DFT results

Within DFT-PBE, hcp nickel [P63/mmc] (alternating spin-up and spin-down (11-20) planes) is found to have a mean atomic volume of 10.9 A^3/atom. In the lab, Ni (Fm-3m) shows a volume of 10.94 Å³/atom (diffraction). Al4PAs3 [P-43m] (-2% uniaxial strain along [001]) was studied in DFT-PBEsol (remark: doubtful), where its static k value equals 11.2. trigonal tin nitride [P31c] was studied in DFT-r2SCAN, where its shear modulus (VRH average) equals 48.31 GPa, its modulus of elasticity (Hill average) equals 128.5 GPa, its elastic constant C11 equals 193.5 GPa, its elastic constant C12 equals 96.22 GPa and its elastic constant C13 equals 89.18 GPa. Experimentally, Sn3N4 (γ, spinel, Fd-3m) has a shear modulus of 64 GPa (nanoindentation). CdS [P63/mmc] was studied in PBE+D3, where its total energy per atom referenced to the wurtzite (B4) structure equals 149.9 meV atom⁻¹.